Experiment gives unstrained CuAlS2 (I-42d) a band gap of 3.46 eV. revPBE+D3(BJ) gives chalcopyrite copper aluminium disulphide (uniaxial [100] strain of +2%, laterally clamped) a calculated band gap of 1.47 eV.

PBE0@PBE predicts that BaSrHf2O6 (No. 123) (+1.6% biaxial (110) strain at constant perpendicular cell length) has a calculated band gap of 6.08 eV.